Simulation summary

Within TM, Mg4BC (space group #164) (P-3m1 ordered phase, 0% dissimilar pairs) is found to have a density of states within about 0.4 eV of the Fermi level of 0.248 states/eV per atom and an energy relative to the P3m1 order of 200.3 meV/atom. Within DFT (LDA), YHfTaO6 (yttrium hafnium tantalum oxide) (space group #163) is found to have a volume of 12.7 Å³/atom. Within DFT-r2SCAN, the Cu-Ag compound CuAg5 (space group #65) (-3% isotropic strain within the (001) plane) is found to have a calculated band gap of 0.00 eV. Within DFT-PBEsol, La4GeP2Se (space group #74) is found to have a volume of 27.5 Å³/atom. RbKH2I4 (space group I4) was studied in DFT-r2SCAN, where its hole mass (harmonic mean over directions) equals 0.984 m_e and its energy relative to the I422 order with 100% unlike pairs equals -1.594 meV/atom. Pt2Nb2S7Te (space group #6) was studied in HSEsol, where its calculated band gap equals 0.47 eV. AgHg2GaTe4 (silver mercury gallium telluride) (space group #121) ((001) biaxial strain, ε_∥ = -2.25%, ε_⊥ = 0) was studied in DFT-HSE06, where its calculated smallest direct gap equals 0.686 eV, its energy relative to the unstrained cell equals 10.36 meV/atom and its mean in-plane stress, positive in tension equals -2.300 GPa. the W-Mo-Fe compound W5Mo4Fe (space group #123) was studied in PBEsol+DMFT, where its largest lasting moment of a d shell in the paramagnet equals 1.648 μB and its largest instantaneous moment of a d shell equals 2.181 μB. FeMg4STe4 (space group #82) was studied in DFT-HSE06, where its magnetic moment equals 0.40 μB/atom. Within r2SCAN+D3(BJ), carbon dioxide phase III ((010) biaxial strain, ε_∥ = +2.25%, ε_⊥ = 0) is found to have a lowest optical phonon at the zone centre (negative if imaginary) of 51.64 cm⁻¹. the Mn-Pd-Li compound MnPd2Li (space group #225) (constrained to the MnPd2Ga lattice) was studied in TM, where its magnetic moment equals 1.14 μB/atom. the Pt-Co-In compound PtCo4In (space group #187) was studied in OFR2 (remark: doubtful: it includes the strain energy of another functional's geometry), where its formation energy equals 0.23 eV/atom. Within DFT-PBEsol, BaAg2InSe4 (barium silver indium selenide) (space group #121) is found to have a lowest optical phonon at the zone centre (negative if imaginary) of 21.28 cm⁻¹. Measurements on YCuS2 (Pnma) find a volume of 21.06 Å³/atom (diffraction). Within PET-OMAD-S (machine-learned potential), YCuS2 (yttrium copper sulfide) (space group #12) is found to have a volume of 19.8 Å³/atom. Within DFT (LDA), CoPdSi2 (space group Pmc21) (remark: doubtful: it includes the strain energy of another functional's geometry) is found to have a formation energy of -0.65 eV/atom. BiTiO3 (bismuth titanium oxide) (space group #167) was studied in DFT-PBEsol, where its formation energy equals -2.15 eV/atom. Experimentally, Sc2Se3 (Fddd) has a = 7.668, b = 10.846 Å (diffraction cell quoted from ICSD 651804, on the paper's own axes). Experimentally, unstrained Sc2Se3 (Sc2S3 type, orthorhombic, Fddd) has a density of 4.55 g/cm³ (298 K). Within DFT-HSE06, Sc2Se3 (space group Fddd) (-2% biaxial strain in the (001) plane) is found to have a lattice constant a of 7.573 Å, a lattice constant b of 10.66 Å, a lattice constant c of 23.30 Å, a density of 4.616 g/cm³, a mean distance to the nearest neighbour of 2.665 Å and a shortest distance from Se to its first shell of neighbours of 2.665 Å. Within DFT-r2SCAN, Ir3CuN (iridium copper nitride) (space group #221) is found to have a density of 16.76 g/cm³, a mean distance to the nearest neighbour of 2.175 Å, a lattice constant a of 4.017 Å and a mean distance from the Ir site to its 2 nearest neighbours of 2.009 Å. Within PBEsol+SOC, V3SnO8 (vanadium tin oxide) (space group #3) (+2.25% isotropic strain within the (100) plane) is found to have a magnetic moment of 0.25 μB/atom. Within DFT-HSE06, SrBaCs2Te2F2 (space group #99) (1.5 GPa) is found to have a lattice constant a of 4.864 Å, a lattice constant c of 10.65 Å, a density of 5.164 g/cm³, a mean distance to the nearest neighbour of 3.067 Å, a shortest distance from Ba to its first shell of neighbours of 2.682 Å and a longest distance from Ba to its first shell of neighbours of 2.682 Å. Hf2Zn3Si (space group Fmmm) was studied in SCAN+rVV10, where its density of states within about 0.4 eV of the Fermi level equals 0.298 states/eV per atom. Within DFT-HSE06, Cd2InVAs4 (cadmium indium vanadium arsenide) (space group #82) ((001) biaxial strain, ε_∥ = +1.5%, ε_⊥ = 0) (remark: doubtful: the k-points may have missed a band edge, or a crossing of bands) is found to have a calculated smallest direct gap of 0.945 eV. Within MS2, Ag4SiGeS6 (space group P1) (remark: doubtful) is found to have a hole mass (harmonic mean over directions) of 1.529 m_e. Pb2RuTaO6 (space group P4/mmm) (at 15 GPa) was studied in DFT-HSE06, where its largest spin moment on one atom equals 0.766 μB. cubic perovskite rubidium lead trichloride was studied in WC, where its energy relative to the R-3c structure equals 36.00 meV/atom. Measurements on unstrained SiO2 (P42/mnm) find an optical gap of 8.75 eV (single crystal, 290 K, optical absorption threshold). moganite (SiO2) (space group C2/c) (+3% uniaxial strain along [100], other dimensions held) was studied in DFT-HSE06, where its calculated smallest direct gap equals 7.853 eV. Within PET-OMat-S (machine-learned potential), In3S4 (space group P-43m) is found to have a shear modulus (Hill average) of 3.83 GPa, a Young's modulus (Hill average) of 10.95 GPa, an energy relative to the Fd-3m structure of 34.87 meV/atom, a Poisson's ratio (Hill average) of 0.430, a longitudinal speed of sound in a polycrystal of 2.830 km/s and a transverse speed of sound in a polycrystal of 0.993 km/s. CuKCs4O2Te (space group #123) was studied in WC (remark: doubtful: it includes the strain energy of another functional's geometry), where its formation energy equals -1.05 eV/atom. Within DFT-r2SCAN, LiSc2BiO6 (lithium scandium bismuth oxide) (space group #146) (R3 ordered phase, 75% dissimilar pairs) is found to have an energy relative to the R3 order with 100% unlike pairs of -18.25 meV/atom. In experiments on TaSe2 (P63/mmc), the volume is 21.75 Å³/atom (diffraction). 1T-tantalum diselenide was studied in r2SCAN+D3(BJ), where its volume equals 22.0 Å³/atom. Within DFT-HSE06, CdMnSSe (space group Pmm2) (spins alternating (110) planes) is found to have a largest spin moment on one atom of 4.376 μB. Within DFT-r2SCAN, AgCuO (silver copper oxide) (space group #11) is found to have a density of 6.840 g/cm³, a mean distance to the nearest neighbour of 1.916 Å, a lattice constant a of 4.774 Å, a lattice constant b of 6.076 Å, a lattice constant c of 6.423 Å and a β of the conventional cell of 102.4 °.